Q: What does r²SCAN give for orthorhombic Nb<sub>2</sub>O<sub>5</sub> (space group Cmmm) (-1% uniaxial deformation along [001])?
A: The volume is 13.7 Å³/atom.
Experiment gives unstrained Nb2O5 (C2/c) a volume of 11.91 Å³/atom (diffraction).